hybrid DFT (HSE06) gives karrooite (MgTi2O5) [Cmcm] an E_f of -3.15 eV atom⁻¹. As measured, MgTi2O5 (Cmcm) has a formation enthalpy of -2509 kJ/mol (298 K, NIST-JANAF thermochemical tables).
DFT (r2SCAN) gives Mn2RuSi [F-43m] a surface energy for the energetically favored orientation and termination of 1.77 J/m^2 and a work function ϕ of the energetically favoured termination of the easiest-to-form crystal face of 4.46 eV.
DFT (r2SCAN) predicts that In2GeTe4(101) [I-4] has a surface energy of 0.16 J/m^2.
r2SCAN+rVV10 predicts that Sr5V3O13 [P6_3/m] has a calculated density of 4.13 g/cm^3, a signed distance to the hull of all other phases (positive above) of 30 meV per atom and a cohesion energy of 6.01 eV atom⁻¹.
r2SCAN+rVV10 gives MnNb3Se8 [P-6m2] a net magnetic moment μ of 0.22 μB per atom.
DFT (r2SCAN) predicts that layered perovskite Sr2MoO4(001) has a workfunction of 1.68 eV.
DFT (r2SCAN) gives Hf4AuC2N(01-15) [R-3m] a workfunction of 3.41 eV.
DFT (r2SCAN) predicts that Ca3Ni4As4(013) [Immm] has an E_ads(C) from r2SCAN of 3.024 eV, an E_ads of CH3 (r2SCAN) of 0.27 eV and a ΔE(C*) − ΔE(CH3*) computed with r2SCAN of 2.76 eV.
DFT (r2SCAN) gives Mn2Ni5Si [P4/mmm] a modulus of elasticity in shear of 82 GPa and a Young's modulus (Y) of 215 GPa.
r2SCAN+U predicts that SrBiFeTiO6 [P2_1] has a calculated density of 6.74 g/cm^3.
DFT (r2SCAN) predicts that PdCd [Pm-3m] has an atomic volume of 16.9 Å³/atom. Measurements on PdCd (P4/mmm) find a volume of 16.64 Å³/atom (diffraction).
r2SCAN+rVV10 predicts that Sn5S6(001) [C2/m] has a surface energy of 0.31 J/m^2.
r2SCAN+rVV10 predicts that La2HgSb4 [P-4m2] has a modulus of elasticity in shear of 27 GPa and a Young's modulus (Y) of 70 GPa.
hybrid DFT (HSE06) predicts that Sr3Te4 [C2/m] has a calculated energy gap of 0.64 eV.
DFT (r2SCAN) predicts that YMgAu [P-62m] has a bulk modulus of 77 GPa.
the study of adsorption in HSE06 (starting from r2SCAN's structures) predicts that NbRh3Al2(103) [P4/mmm] has a HSE06 ΔE_ads(H) of -1.13 eV, a HSE06 ΔE_ads(S) of -3.088 eV and a HSE06 adsorption energy of H relative to that of S of 1.96 eV.
r2SCAN+D4 gives ZnMoTeO6 [P2_12_12] a lowest zone-center optical phonon frequency of 61 cm-1, a highest Γ-point phonon frequency including LO–TO splitting of 988 cm-1 and an out-of-plane static dielectric constant of 7.30.
DFT (r2SCAN) predicts that NaCu3Sb2 [P-3m1] has an E_f of -0.14 eV atom⁻¹.
r2SCAN+rVV10 gives CdI2-type NiTe2(0001) (spin-restricted) a surface energy of 0.32 J/m^2.
the study of a defect (r2SCAN, against HSE06's band edges) gives N on O's site in Bi2Ge3O9 [P63/m] an E_f(defect) at EF = (EV + EC)/2 for the most favorable chemical potentials of 2.51 eV.
DFT (r2SCAN) gives CaCdGe [P-62m] an E_f of -0.58 eV atom⁻¹.
DFT (r2SCAN) gives ordered GaSb0.5P0.5 [P-4m2] an E_f of -0.30 eV atom⁻¹.
hybrid DFT (HSE06) gives Sr6YAl(BO3)6 [R-3] a calculated energy gap of 6.82 eV.
DFT (r2SCAN) gives Ti3CuS [Cmcm] (remark: the magnetic order is undecided) a net magnetic moment μ of 0.00 μB per atom.
DFT (r2SCAN) predicts that MnCoAl2(102) [P4/mmm] has an E_ads(F) from r2SCAN of -1.567 eV.
r2SCAN+rVV10 predicts that BiSb3Te6(11-20) [R3m] has a surface energy of 0.53 J/m^2.
r2SCAN+D4 gives Ti3Te2 [I4/mmm] a modulus of elasticity in shear of 30 GPa and a Young's modulus (Y) of 74 GPa.
hybrid DFT (HSE06) gives La3SbO7 [Cmcm] a net magnetic moment μ of 0.00 μB per atom.
DFT (r2SCAN) gives Bi8CuAl7(BO3)16 [P1] a calculated energy gap of 1.08 eV.
r2SCAN+U+rVV10 predicts that ilmenite-type TiSnO3 has a net magnetic moment μ of 0.00 μB per atom.
RPA, on RPBE's structures gives the (001) surface of SbTeSe4 [P2/m] an E_ads^RPA(OH) of 1.33 eV.
DFT (r2SCAN) gives SrNiHf7O16 [P1] a modulus of elasticity in shear of 87 GPa and a Young's modulus (Y) of 225 GPa.